* Ca2ZnCdP2 (space group P2/m), 2 + 2 superlattice: DFT (PBEsol) bulk modulus 60 GPa
* ZrTa$_{3}$Al$_{2}$ (space group Fmm2): SevenNet-0 (machine-learned potential) formation energy -0.16 eV/atom
* Sc$_{2}$AlGaN$_{4}$ (space group Pm), superlattice with a 1 + 1 repeat: TASK mean electron effective mass 0.39 m_e
* Fe$_{3}$CuBi$_{4}$Te$_{4}$ (space group Pm): r2SCAN meta-GGA (remark: not the ground state) density of states within about 0.4 eV of the Fermi level 0.442 states/eV per atom, spin polarisation near the Fermi level -61.61 %, largest spin moment on one atom 3.120 μB
* LaRh2Si2O (space group I4/mmm): r2SCAN meta-GGA density 7.219 g/cm³, mean distance to the nearest neighbour 2.131 Å, lattice constant a 4.066 Å, lattice constant c 11.60 Å
* cristobalite-type germanium dioxide (space group P4$_{1}$2$_{1}$2): DD-r2SCANH computed band gap 7.39 eV; vs experiment: GeO2 (rutile, P42/mnm): band gap 4.6 eV
* Y$_{2}$H$_{2}$ClI$_{3}$ (space group P3m1): rVV10 hole mass (harmonic mean over directions) 1.260 m_e, shear modulus (Hill average) 16.88 GPa, Young's modulus (Hill average) 42.63 GPa, elastic constant C11 88.19 GPa, elastic constant C12 24.22 GPa, elastic constant C13 9.82 GPa
* B2 MnRh: DFT (PBEsol) volume 13.3 Å³/atom; vs experiment: volume 14.20 Å³/atom (diffraction)
* ordered Ta$_{0.5}$Nb$_{0.5}$B$_{2}$ (space group P6/mmm), superlattice with a 2 + 2 repeat: r2SCAN meta-GGA formation energy -0.72 eV/atom
* HfMn2Co2Zn (space group P-4m2), 2 + 2 superlattice: HSE03 net magnetic moment 1.59 μB/atom
* Cu4Ge2Se3S3 (space group Pmm2), 2 + 2 superlattice: r2SCAN meta-GGA density of states within about 0.4 eV of the Fermi level 0.146 states/eV per atom
* ZrTiGe2 (space group Pmma): WC density of states within about 0.4 eV of the Fermi level 0.550 states/eV per atom